{"compound": "rhombohedral ordered Ba₀.₅Sr₀.₅Hf₀.₅Zr₀.₅O₃", "space_group": "R3̄m", "method": "DFT (PBEsol)", "average volume per atom [Å³ per atom]": 14.2}
{"compound": "Ti2HfCN2", "space_group": "Immm", "method": "BLYP", "D(E) averaged from about 0.4 eV below to about 0.4 eV above E_F [states/eV per atom]": 0.334}
{"compound": "hexagonal AlInO₃", "space_group": "P6₃/mmc", "system": "+1% biaxial strain in the (0001) plane, other dimensions held", "method": "DFT (PBEsol)", "theoretical VBM–CBM gap [eV]": 2.11}
{"compound": "GeSb2Te4", "system": "sheet", "method": "DFT-LDA", "remark": "doubtful", "E_vac − E_CBM [eV]": 4.34}
{"compound": "trigonal PdNi₅", "space_group": "P3̄m1", "method": "RPBE", "D(E) averaged from about 0.4 eV below to about 0.4 eV above E_F [states/eV per atom]": 1.603, "spin polarisation in the vicinity of the Fermi level [%]": -69.38, "max. atomic spin moment m_s [μB]": 0.770}
{"compound": "rhombohedral ordered K₀.₅Li₀.₅Ta₀.₅Nb₀.₅O₃", "space_group": "R3", "method": "DFT (PBE)", "remark": "doubtful: it includes the strain energy of another functional's geometry", "formation energy [eV per atom]": -2.61}
{"compound": "TaSiCSn", "space_group": "Pmm2", "method": "PET-MAD-S 1.6 (machine-learned potential)", "formation energy [eV per atom]": 0.52}
{"compound": "ZrTe2", "space_group": "P-3m1", "system": "+2% biaxial strain in the (0001) plane, other dimensions held", "method": "DFT-LDA", "lowest optical phonon frequency at Γ (imaginary shown as negative) [1/cm]": 102.5}
{"compound": "In3Ga3S2Se4", "space_group": "Cm", "system": "-1% uniaxial strain along [100]", "method": "rev-vdW-DF2", "hole effective mass m_h* harmonically averaged over directions [m_0]": 0.172, "E_strain [meV per atom]": 0.292, "stress along the uniaxial loading direction (positive for tension) [GPa]": -0.279}
{"compound": "AgCu2Al3", "space_group": "P2/m", "method": "DFT (PBEsol)", "D(E) averaged from about 0.2 eV below to about 0.2 eV above E_F [states/eV per atom]": 0.314}
{"compound": "rhombohedral HfFe₂PbO₆", "space_group": "R3", "method": "PET-OMat-S (machine-learned potential)", "remark": "without LO-TO splitting", "top zone-centre optical mode [1/cm]": 625}
{"compound": "orthorhombic TaAlO₄", "space_group": "Cmc2₁", "method": "PBE+U", "remark": "doubtful", "hole effective mass m_h* harmonically averaged over directions [m_0]": 1.237}
{"compound": "antifluorite Li₂O", "system": "+1.6% biaxial strain in the (111) plane, other dimensions held", "method": "MACE-MPA-0+D3(BJ) (machine-learned potential)", "E_strain [meV per atom]": 2.756, "average of the two in-plane principal stresses (tension taken as positive) [GPa]": 3.332}
{"compound": "BN", "space_group": "P-6m2", "experiment": "BN (hexagonal (layered), P63/mmc): smallest direct gap = 6.42 eV (film, 300 K, photocurrent excitation spectroscopy)", "method": "GW (G0W0@PBE)", "theoretical minimum direct band gap [eV]": 6.183}
{"compound": "tetragonal V₄NbSi₃", "space_group": "I4/mcm", "system": "+1.2% biaxial strain in the (001) plane", "method": "DFT (r2SCAN)", "out-of-plane strain ε_⊥ for the (001) orientation [%]": -0.737}
{"compound": "Fe2Co", "space_group": "I4/mmm", "method": "DFT (PBEsol)", "remark": "not the ground state", "formation energy [eV per atom]": 0.09}
{"compound": "GaAl2N3", "space_group": "P3m1", "system": "+1.5% shear strain between [11-20] and [1-100]", "method": "DFT (PBE)", "CBM effective mass [m_0]": 0.24}
{"compound": "cubic K₃PCl₆", "space_group": "Fm3̄m", "method": "DFT (r2SCAN)", "density [g/cm^3]": 2.003, "average nearest-neighbor distance ⟨d_NN⟩ [angstrom]": 2.726, "unit-cell edge length a [angstrom]": 10.62, "average P-site bond length (6 nearest neighbors) [angstrom]": 2.404}
{"compound": "monoclinic HgZnCd₂Mg₂Te₆", "space_group": "C2", "system": "+1% biaxial strain in the (100) plane", "method": "DFT-LDA", "theoretical VBM–CBM gap [eV]": 0.83}
{"compound": "monoclinic ordered Hf₀.₅Ti₀.₅SSe", "space_group": "C2", "method": "GW (G0W0@PBE)", "theoretical minimum direct band gap [eV]": 3.019}
{"compound": "tetragonal PbMgCa₂Ge₂", "space_group": "I4̄", "method": "r²SCAN+SOC", "D(E) averaged from about 0.4 eV below to about 0.4 eV above E_F [states/eV per atom]": 0.291}
{"compound": "monoclinic ordered W₀.₃₇₅Mo₀.₆₂₅N", "space_group": "Cm", "system": "+1% biaxial strain in the (001) plane", "method": "PET-MAD-S 1.6 (machine-learned potential)", "average volume per atom [Å³ per atom]": 10.2}
{"compound": "CoZn3V8O16", "space_group": "P1", "method": "PBE+U", "net spin moment [μB/atom]": 0.46}
{"compound": "Sc3InN4", "space_group": "Cmmm", "method": "PET-OMat-S+D3(BJ) (machine-learned potential)", "formation energy [eV per atom]": -1.54}